Calculated properties

Calculations on a nitrogen-for-carbon substitution (N_C) (site 1 of 5) in Hf3Ta3BC5 (P1) (1 in 15) with SevenNet-l3i5 (machine-learned potential) yield an energy of substitution of -1.13 eV.

With DFT-PBEsol, we obtain for a (100) slab of monoclinic InGaO3 (C2/m) (12.7 Å film) an electron affinity of 4.94 eV.

Calculations on a neutral nitrogen-site vacancy (V_N) in Ga2NP (P3m1) (36-atom cell, from the pure elements) with DFT (LDA) (remark: doubtful: it includes the strain energy of another functional's geometry) yield an E_f of 1.82 eV.

With MEAM (force field), we obtain for a (001) slab of PtNi2 (Immm) (11.6 Å film) a specific surface energy of 1.71 J/m².

Calculations on a (11-20) slab of CdPbSSe (R3m) (4.1 Å film) with PET-OMAD-S (machine-learned potential) yield a specific surface energy of 0.23 J/m².

Calculations on a sheet of PbSn3O4 with DFT-PBEsol (remark: doubtful) yield an electron affinity of 2.04 eV.

Calculations on an ultrathin sheet of ScSbSTe2 with DFT-PBEsol (remark: doubtful) yield an electron affinity of 3.45 eV.

With DFT-PBEsol, we obtain for In3Al2P4Sb (Cm) a cell volume per atom of 24.8 Å3/atom.

With revPBE, we obtain for neutral antisite aluminum on the scandium sublattice (Al_Sc) in ScGa2AlO6 (R3) (40-atom cell, from the pure elements) (remark: doubtful: it includes the strain energy of another functional's geometry) an E_f of 1.35 eV.

Calculations on a (001) slab of bcc Fe (11.3 Å film) with DFT-PBE yield an E_vac − EF of 3.90 eV. Measurements on it find a work function of 4.4 eV ((001) face, approximate value).

Calculations on neutral antisite gallium on the indium sublattice (Ga_In) in InGaSc2N4 (P3m1) (32-atom cell) with B3LYP yield a calculated width of the largest electronic gap close to EF of 2.991 eV and a calculated energy gap between occupied and unoccupied states of 2.991 eV.

Calculations on the (100) surface of alpha-cristobalite SiO2 (P41212) (7.6 Å film) with HSE06@PBE yield a valence band maximum below the vacuum level of 9.40 eV. Experimentally, SiO2 (amorphous) has an ionisation energy of 9.4 eV.

Calculations on SnGe3Si8 (P3m1) with DFT-HSE06 yield a calculated width of the largest electronic gap close to EF of 0.711 eV and a calculated energy gap between occupied and unoccupied states of 0.711 eV.

With LDA (VWN), we obtain for an ultrathin sheet of CdI2-type MgI2 (2 layers) an electron band mass of 0.41 m_0.

Calculations on a (110) slab of ordered Sn0.5Si0.5O2 (I41/amd) (11.6 Å film) with DFT-PBE yield a valence band maximum below the vacuum level of 7.89 eV.

Calculations on a (10-10) slab of hexagonal Laves phase HfCr2 (8.6 Å film) with DFT-PBEsol yield a specific surface energy of 2.91 J/m².

With DFT-PBE, we obtain for In3PAs2 (Imm2) a ρ_calc of 5.099 g/cm³, a mean nearest-neighbour (NN) spacing of 2.617 Å, a cell length a of 4.321 Å, a lattice parameter b of 12.96 Å, a c-axis lattice parameter of 6.106 Å and an average distance between In and its 4 nearest neighbours of 2.646 Å.

Calculations on a (11-20) slab of PbSnSe2 (R-3m) (13.0 Å film) with DFT-r2SCAN yield an electron affinity of 3.65 eV.

Calculations on half-Heusler LuNiSb with DFT-r2SCAN yield a cell volume per atom of 20.1 Å3/atom. As measured, LuNiSb (F-43m) has a volume of 20.04 Å³/atom (diffraction).

Calculations on a (100) slab of Cd2Al5 (I4/mmm) (4.4 Å film) with DFT-PBEsol yield a specific surface energy of 0.95 J/m².

With DFT-PBEsol, we obtain for the (001) surface of rock-salt HfC (Fm-3m) (11.5 Å film) a mean nearest-neighbour (NN) spacing of 2.265 Å, a geometric slab thickness excluding atomic radii of 9.268 Å and a minimum distance between any two atoms of 2.215 Å.

With DFT-PBE, we obtain for BaSrZr2O6 (I-42m) (remark: doubtful) a cell volume per atom of 14.6 Å3/atom.

With DFT-PBEsol, we obtain for a (010) slab of ordered W0.2Mo0.8 (Fmmm) (6.7 Å film) a specific surface energy of 3.29 J/m².

Calculations on the (110) surface of Au (Fm-3m) (13.2 Å film) with MACE-MPA-0 (machine-learned potential) yield a specific surface energy of 0.91 J/m². As measured, Au (Fm-3m) has a mean surface energy of 1.4 J/m² (solid-vapor).

Calculations on Li2AlGaTe4 (I-4) with DFT-PBEsol yield an electron band mass of 0.49 m_0.

With DFT-PBE, we obtain for a (11-20) slab of MgZn4S4Se (R3m) (7.8 Å film) an electron affinity of 3.60 eV.

Calculations on a (10-10) slab of wurtzite HgS (P63mc) (3.7 Å film) with DFT-PBE yield a specific surface energy of 0.09 J/m².

Calculations on neutral antisite ruthenium on the germanium sublattice (Ru_Ge) in RuGe (Pm-3m) (32-atom cell) with DFT-PBEsol yield a calculated energy gap between occupied and unoccupied states of 0.000 eV.

Calculations on CsKAgSbCl6 (F-43m) with PBE+D3 yield a cell volume per atom of 30.5 Å3/atom.

With DFT-PBEsol, we obtain for a neutral Cd vacancy (site 6 of 6) in Cd3Se2Te (P3m1) (36-atom cell) a mean outward NN displacement Δr around the defect of -0.149 Å and a maximum displacement of a host atom from its unrelaxed position of 0.321 Å.

With DFT-PBEsol, we obtain for AgBiSCl2 (Cmcm) a calculated band gap of 1.03 eV.

Calculations on neutral antisite molybdenum on the sulfur sublattice (Mo_S) in 2H-MoS2 (24-atom cell) with vdW-DF-cx (remark: doubtful) yield a total spin magnetic moment of the cell of 2 Bohr magnetons.